{"formula": "B2 RuAl", "sg": "Pm-3m", "xc": "PBEsol", "elastic tensor component C44 [GPa]": 138.1, "ν_VRH": 0.275, "aggregate compressional wave velocity VP [km/s]": 6.829, "vt (polycrystal) [km/s]": 3.805, "ΘD (elastic) [K]": 534.2, "expt.": "Poisson's ratio = 0.28 (polycrystal, experimental column of Table 8)"}
{"formula": "Ta3NbAl4", "sg": "#139", "xc": "SevenNet-l3i5 (machine-learned potential)", "elastic tensor component C44 [GPa]": 48.60, "ν_VRH": 0.414}
{"formula": "Cd2AsBr", "sg": "#160", "xc": "PET-OMat-S+D3(BJ) (machine-learned potential)", "remark": "doubtful: the cell is unstable against strain in DFT", "elastic tensor component C44 [GPa]": 3.52, "ν_VRH": 0.368, "aggregate compressional wave velocity VP [km/s]": 2.780, "vt (polycrystal) [km/s]": 1.271, "ΘD (elastic) [K]": 135.9}
{"formula": "Sr6N2BiP", "sg": "#225", "xc": "PBE", "elastic tensor component C44 [GPa]": 35.67, "ν_VRH": 0.175, "aggregate compressional wave velocity VP [km/s]": 4.519, "vt (polycrystal) [km/s]": 2.837, "ΘD (elastic) [K]": 307.4}